{"formula": "rock-salt MgSe", "case": "(001) surface plane, 8.2 Å film", "xc": "PBE", "remark": "doubtful: it includes the strain energy of another functional's geometry", "surface energy [J/m^2]": 0.32}
{"formula": "chalcopyrite CuInSe2", "sg": "I-42d", "case": "(110) surface, 8.3 Å film", "xc": "HSE06+D3(BJ)-ATM", "ionization potential [eV]": 5.67, "expt.": "CuInSe2 (I-42d): ionisation energy = 5.65 eV (single crystal, (011) face, photoelectron spectroscopy)"}